With SevenNet-0+D3(BJ) (machine-learned potential), we obtain for monoclinic As2STe2 (#10) a volume of 25 Å³/atom.
With DFT (r2SCAN), we obtain for trigonal Sr2MgH6 (#164) (-1% [11-20] uniaxial strain) a volume of 12 Å³/atom.
With DFT-PBEsol, we obtain for rhombohedral SnGe3Si10 (#160) ((0001)-plane biaxial strain: +2%) a volume of 22 Å³/atom.
With r2SCAN+D4, we obtain for Al7PAs2Sb4 (R3m) (at 6 GPa) a volume of 24 Å³/atom.
Calculations on C14H10N4O4 (P-1) (-2.4% uniaxial strain along [100]) with PET-MAD-S 1.6+D3(BJ) (machine-learned potential) yield a volume of 10 Å³/atom. In the lab, unstrained C14H10N4O4 (P-1) shows a volume of 10.53 Å³/atom (298 K, diffraction).
With DFT (r2SCAN), we obtain for triclinic ScTaO4 (#1) a volume of 12 Å³/atom.
Calculations on MnHg3Se4 (P-43m) (no spin) with DFT (r2SCAN) yield a volume of 28 Å³/atom.
With DFT-PBEsol, we obtain for tetragonal Sr2CuWO6 (#87) a volume of 12 Å³/atom. In experiments on it, the volume is 12.40 Å³/atom (diffraction).
With TPSS, we obtain for trigonal CdHgSSe (#156) ((0001)-plane biaxial strain: -0.8%) a volume of 28 Å³/atom.
With DFT (r2SCAN), we obtain for tetragonal TiCu2Ga5 (#139) ((001)-plane biaxial strain: -0.5%) a volume of 14 Å³/atom.
Calculations on Y3Sc3Zn2N2 (R-3m) with DFT (r2SCAN) yield a volume of 19 Å³/atom.
Calculations on rocksalt HgS (#225) with DFT (LDA) yield a volume of 20 Å³/atom. In the lab, HgS (F-43m) shows a volume of 25.05 Å³/atom (diffraction).
Calculations on trigonal Sn3Pb3Se5Te (#156) with DFT-PBEsol yield a volume of 28 Å³/atom.
Calculations on orthorhombic AlSb (#63) with PET-OMAD-S (machine-learned potential) yield a volume of 23 Å³/atom. Experimentally, AlSb (F-43m) has a volume of 28.86 Å³/atom (diffraction).
Calculations on rhombohedral AgNCO (#160) with vdW-DF-cx (remark: doubtful: it relaxed to a cell whose proportions differ from the given one's by over 8%) yield a volume of 14 Å³/atom.
With rVV10, we obtain for monoclinic C8H7Cl4N2O2 (#11) (at 4.5 GPa) a volume of 10 Å³/atom. In experiments on C8H7Cl4N2O2 (P21/m) at ambient pressure, the volume is 11.99 Å³/atom (100 K, diffraction).